{"compound": "MnPdAsO6", "space_group": "C2/c", "method": "HSE06", "high-frequency dielectric constant": 6.45, "refractive index (RI)": 2.54, "refractive index anisotropy (Δn)": 0.342, "normal-incidence reflectance below the band gap": 0.189, "electronic polarizability [Å³ per formula unit]": 14.0}
{"compound": "Cu2ZnGeSe2S2", "space_group": "Fmm2, #42", "method": "r2SCAN", "high-frequency dielectric constant": 9.71, "ionic dielectric constant": 2.49, "refractive index (RI)": 3.12, "refractive index anisotropy (Δn)": 0.177, "normal-incidence reflectance below the band gap": 0.264, "electronic polarizability [Å³ per formula unit]": 28.5}
{"compound": "GeNb2O6", "space_group": "C2/c, #15", "method": "r2SCAN", "remark": "has imaginary modes", "high-frequency dielectric constant": 5.99, "refractive index (RI)": 2.45, "refractive index anisotropy (Δn)": 0.271, "normal-incidence reflectance below the band gap": 0.176, "electronic polarizability [Å³ per formula unit]": 17.0, "highest LO frequency of the IR-active modes [cm^-1]": 928}
{"compound": "Cd4SeS3", "space_group": "R3m, #160", "method": "r2SCAN and r2SCAN+rVV10", "high-frequency dielectric constant": 5.76, "ionic dielectric constant": 3.43, "refractive index (RI)": 2.40, "refractive index anisotropy (Δn)": 0.008, "normal-incidence reflectance below the band gap": 0.169, "electronic polarizability [Å³ per formula unit]": 30.3, "observed": "CdSe0.25S0.75 (alloy, P63mc): refractive index = 2.32 (film, transmission)"}